[SOGGA11] In4GaN5 (Imm2, #44) (remark: without LO-TO splitting): highest-frequency Γ mode without LO–TO splitting = 618 1/cm
[MACE-MPA-0 (machine-learned potential)] Mg4MnSe2Te3 (Imm2, #44) (remark: not the ground state; without LO-TO splitting): highest-frequency Γ mode without LO–TO splitting = 278 1/cm
[PET-MAD-S 1.6 (machine-learned potential)] VGe (P213, #198), on the lattice of RuGe (remark: without LO-TO splitting): highest-frequency Γ mode without LO–TO splitting = 332 1/cm
[PBEsol+D3(BJ)] α-MgCl2 (R-3m, #166) (remark: without LO-TO splitting): highest-frequency Γ mode without LO–TO splitting = 354 1/cm
[r2SCAN meta-GGA] Al3BN2P2 (P-4m2), +1.6% biaxial strain in the (001) plane (remark: without LO-TO splitting): highest-frequency Γ mode without LO–TO splitting = 713 1/cm
[rVV10] VCdBr4 (C2/m) (remark: without LO-TO splitting): highest-frequency Γ mode without LO–TO splitting = 225 1/cm
[r2SCAN meta-GGA] α-quartz SiO2, +4.5% shear strain between [1-100] and [0001] (remark: without LO-TO splitting): highest-frequency Γ mode without LO–TO splitting = 1178 1/cm [measured: unstrained SiO2 (P3221): highest zone-centre phonon = 1157 cm⁻¹ (1.5 K, infrared reflectivity fit)]
[r²SCAN+rVV10] HfWS2Se2 (C2/m, #12), on the lattice of HfTiS2Se2 (remark: without LO-TO splitting): highest-frequency Γ mode without LO–TO splitting = 318 1/cm
[rVV10] C2N2 (Pbca, #61) (remark: without LO-TO splitting): highest-frequency Γ mode without LO–TO splitting = 2313 1/cm [measured: highest zone-centre phonon = 2340 cm⁻¹ (20 K, Raman spectroscopy)]
[DFT (PBEsol)] cubic antiperovskite Ca3SnO, +1.5% biaxial strain in the (110) plane (remark: without LO-TO splitting): highest-frequency Γ mode without LO–TO splitting = 291 1/cm
[HSE06 hybrid DFT] Cu2CdTiS2Se2 (Fmm2) (remark: without LO-TO splitting): highest-frequency Γ mode without LO–TO splitting = 401 1/cm
[r2SCAN meta-GGA] InGaBAlAs4 (Pm, #6), on the lattice of InGaBAlP4 (remark: without LO-TO splitting): highest-frequency Γ mode without LO–TO splitting = 633 1/cm
[MACE-MPA-0 (machine-learned potential)] Ta2WZrC4 (Cmmm, #65) (remark: without LO-TO splitting): highest-frequency Γ mode without LO–TO splitting = 666 1/cm
[PET-OMat-S (machine-learned potential)] HfNbV4 (F-43m, #216) (remark: without LO-TO splitting): highest-frequency Γ mode without LO–TO splitting = 304 1/cm
[LDA+SOC] IrRhCdAl (F-43m) (remark: without LO-TO splitting): highest-frequency Γ mode without LO–TO splitting = 264 1/cm
[DFT (PBEsol)] Rb2SrCd2S4 (C2/m), -1% biaxial strain in the (001) plane (remark: without LO-TO splitting): highest-frequency Γ mode without LO–TO splitting = 296 1/cm